DFT results

With N12, we obtain for In₃Al₂P₃As₂ in R3m ((0001) in-plane biaxial strain of -2.4%) a conduction-band effective mass of 0.09 m₀.

Measurements on unstrained Ti3Cu4 (I4/mmm) find a volume of 13.86 Å³/atom (diffraction). With SevenNet-l3i5 (machine-learned potential), we obtain for Ti₃Cu₄ in I4/mmm ([001] axis strained uniaxially by -0.8%) a mean atomic volume of 14 Å³/atom.

Calculations on Mo₃Co₂Cu₃ in R32 (constrained to the Mo₃Ir₂Cu₃ lattice) with HSE yield a theoretical VBM–CBM gap of 0.0 eV.

Calculations on fluorite-type platinum dialuminide in Fm3̄m ([111] axis strained uniaxially by +2%) with LDA yield a near-Fermi-level density of states (DOS, window half-width ≈ 0.2 eV) of 0.393 states/eV per atom, an average vF of 9.907 10⁵ m/s, a strain energy per atom of 3.241 meV atom⁻¹ and a stress along the uniaxial loading direction (positive for tension) of 2.737 GPa.

As measured, Kr (solid, Fm-3m) at ambient pressure has a band gap of 11.6 eV (single crystal). With LDA, we obtain for Kr (krypton) in Fm3̄m (at 3 gigapascals) a theoretical minimum direct band gap of 7.115 eV.

With r²SCAN, we obtain for C₆H₂₂F₄N₂Sn in P1̄ (remark: doubtful: it includes the strain energy of another functional's geometry) a formation energy from the elements of -0.6 eV per atom.

With rMS-RPBEl, we obtain for TaMoPt₈ in Cmmm (remark: doubtful: it includes the strain energy of another functional's geometry) a formation energy from the elements of -0.3 eV per atom.

With MACE-MPA-0 (machine-learned potential), we obtain for Ba₂CaRuS₆ in I4/m a lowest zone-center optical phonon frequency (negative if imaginary) of -105.7 1/cm.

Calculations on Si₃GeSn₂ in P3m1 ((0001) in-plane biaxial strain of -3%) with r²SCAN yield an a of 3.978 angstrom, a c-axis length of 20.88 angstrom, a volumetric mass density of 4.577 g cm⁻³, an avg. NN distance rNN of 2.443 angstrom, a d_min(Sn–first shell) of 2.507 angstrom and a distance from Sn to its farthest first-shell neighbor of 2.814 angstrom.

Calculations on Ni₅CoCu₄Bi₂ in Cm with GGA-PBEsol yield a volumetric mass density of 10.82 g cm⁻³, an avg. NN distance rNN of 2.457 angstrom, an a of 13.46 angstrom, a b-axis lattice constant of 3.746 angstrom, a c-axis length of 7.176 angstrom and a lattice angle β of the conventional cell of 119.6 deg.

Calculations on NiAgPd2In2 in P3m1 (+2% biaxial strain in the (11-20) plane) with HISS yield a near-Fermi-level density of states (DOS, window half-width ≈ 0.2 eV) of 0.307 states/eV per atom, a strain energy per atom of 6.101 meV atom⁻¹ and an avg. in-plane stress (+ = tension) of 3.232 GPa.

With r²SCAN+D3(BJ), we obtain for C6H5NS3 in P21/m (at 1 GPa) a mean atomic volume of 12 Å³/atom.

With r²SCAN, we obtain for Mn₂IrCo₂NiAl₂ in Imma (remark: doubtful: it includes the strain energy of another functional's geometry) a formation energy from the elements of -0.5 eV per atom.

Calculations on Co₂PtSiGe in Amm2 (at 4 gigapascals) with PET-OMat-S (machine-learned potential) yield a mean atomic volume of 14 Å³/atom.

With r²SCAN, we obtain for Mn₂Cr₃GaS₈ in R3̄m (remark: not the ground state) a mean atomic volume of 19 Å³/atom.

Calculations on TiHf₂VO₈ in C222 ((100) in-plane biaxial strain of +2%) with HSE (remark: doubtful) yield a theoretical VBM–CBM gap of 1.9 eV.

Experimentally, LaMnGe (P4/nmm) has an ordered moment of 3.58 μB (for Mn, 2 K, neutron powder diffraction). With r²SCAN+SOC, we obtain for LaMnGe in Pmmn (parallel spins) a near-Fermi-level density of states (DOS, window half-width ≈ 0.4 eV) of 0.843 states/eV per atom, a maximum spin magnetic moment on a single atom of 3.478 μ_B and a largest absolute orbital contribution to an atom's magnetic moment of 0.007 μ_B.

With r²SCAN, we obtain for RbYbSe₂ in R3̄m (+1% equibiaxial strain in (0001), other strain components zero) (remark: 4f levels left out) a strain energy per atom of 1.845 meV atom⁻¹.

In experiments on unstrained TiO2 (phase not stated), the band gap is 3.03 eV (0 K). Calculations on ramsdellite-type titania ((100) in-plane biaxial strain of -1%) with GW (G0W0@r²SCAN) yield a theoretical VBM–CBM gap of 4.2 eV.

With GGA-PBEsol, we obtain for VCoSi in F-43m a formation energy from the elements of -0.6 eV per atom.

Calculations on Sc₄Pt₃Zn in P4/mmm with r²SCAN yield a formation energy from the elements of -1.1 eV per atom.

Calculations on Cr₅Ir in P4/mmm with PBEsol+SOC yield a maximum spin magnetic moment on a single atom of 0.408 μ_B and a largest absolute orbital contribution to an atom's magnetic moment of 0.014 μ_B.

With r²SCAN50, we obtain for MgBeMn₂Te₄ in Cm (ε = +4.5% along [010], all other strain components zero) a theoretical VBM–CBM gap of 5.0 eV.

With rVV10, we obtain for TiS2 in P42/nmc a theoretical minimum direct band gap of 1.632 eV.

With PET-OMat-S (machine-learned potential), we obtain for Zr₃Sc₃Rh₄In₆ in Amm2 (at 8 gigapascals) a mean atomic volume of 19 Å³/atom.

Calculations on In₃BiTe₂ in I4/mmm with AM05 yield a near-Fermi-level density of states (DOS, window half-width ≈ 0.2 eV) of 0.387 states/eV per atom.

Calculations on Ag₄Bi₃SbO₄S₄ in I4mm with HSE yield a theoretical VBM–CBM gap of 1.3 eV.

With PET-OMat-S (machine-learned potential), we obtain for HfZrSbAs in P3̄m1 a formation energy from the elements of -0.9 eV per atom.

With PBEsol+D3(BJ), we obtain for AuAg₂In₄ in C2/m (remark: doubtful: it includes the strain energy of another functional's geometry) a formation energy from the elements of -0.1 eV per atom.

With r²SCAN, we obtain for HfTi₂Zn₂Al₂ in C2/m a mean atomic volume of 16 Å³/atom.

With HSE03, we obtain for GaAlAs2 in P-4m2 (+1.8% shear strain between [100] and [001]) a theoretical VBM–CBM gap of 1.8 eV.

Calculations on C2N2Te2 in P212121 (at 4 GPa) with r²SCAN+D3(BJ) yield a conduction-band effective mass of 1.28 m₀.